DFT results

Task: estimate the r2SCAN+rVV10 with independent particles and HSE06's gap, at 589 nm result for rhombohedral perovskite CsGeCl3 (gap: HSE06, wavelength: 589, thickness: 500).
Answer: refractive index at 589 nm, if that lies below the direct gap 2.17 and birefringence at 589 nm, if that lies below the direct gap 0.057

Q: What does r2SCAN give for monoclinic TiGeO4 (P2_1/c, #14)?
A: The formation energy is -2.5 eV/atom.

Q: What does HSE06 give for orthorhombic MgBeSe2 (Pna2_1, #33)?
A: The computed band gap is 4.2 eV.

In the lab, PbWO4 (I41/a) shows a formation enthalpy of -1121 kJ/mol (298 K, Kubaschewski's thermochemical tables).
Q: What does HSE06+D3 give for scheelite-type PbWO4 (I4_1/a, #88)?
A: The formation energy is -1.9 eV/atom.

Q: What does the study of a defect (r2SCAN, against HSE06's band edges) give for Te on the I site (TeI) in orthorhombic PbInI3 (Cmcm, #63)?
A: The defect's formation energy in mid-gap, under the growth that favours it is 0.68 eV, the peak energy of the acceptor's emission is 0.78 eV and the defect's classical barrier to capture is 0.19 eV.

Q: What does PET-MAD corrected by r2SCAN, by classical dynamics give for K3CaH5 (P4/mbm) (element: H, temperature: 600, vacancies: 2)?
A: The log10 of H's tracer diffusion coefficient (or its upper limit) at 600 K with 2% of its sites empty, in dynamics under a potential corrected by DFT is -6.56 cm²/s, the log ionic conductivity of H (or its upper limit) at 600 K with 2% of its sites empty is -1.54 log₁₀ of S/cm and the activation energy of H's diffusion with 2% of its sites empty, in dynamics under a potential corrected by DFT is 0.45 eV.

Task: estimate the r2SCAN result for tetragonal K2Zn3S4 (P-4m2, #115).
Answer: formation energy -1.0 eV/atom

Task: estimate the PBE result for the Σ = 5 (210) CSL boundary in Ta with B and Be segregants.
Answer: boundary energy -0.973 J/m², embrittling potency -0.811 eV per solute, segregation energy of the least bound solute -1.21 eV and boundary expansion 0.836 Å

Task: estimate the HSE06 result for triclinic TlBiF8 (P1, #1).
Answer: computed least direct gap 3.29 eV

Task: estimate the r2SCAN result for cubic ThPd3 (Pm-3m, #221).
Answer: volume 19 Å³/atom

Q: What does PBEsol give for the cation-first AlInAsSb/AlGa3Sb4 interface with AlGa3Sb4 under +0% strain?
A: The size of the barrier's strain is 0.225 %.

Q: What does PBEsol give for monoclinic PrNiAs2 (P2_1/m, #11)?
A: The volume is 19 Å³/atom.

Task: estimate the PBE result for cubic La3Y (Pm-3m, #221).
Answer: density 5.84 g/cm³, cohesive energy 4.21 eV/atom and states at Fermi level 1.49 per eV per atom

Task: estimate the r2SCAN result for cubic perovskite BaPaO3.
Answer: magnetic moment 0.0 μB/atom

Task: estimate the r2SCAN result for hexagonal Pd2TiAl (P6_3/mmc, #194).
Answer: density 7.57 g/cm³, cohesive energy 4.81 eV/atom and states at Fermi level 0.74 per eV per atom

Q: What does r2SCAN+rVV10 give for monoclinic CaO2 (C2/c, #15)?
A: The computed least direct gap is 3.69 eV.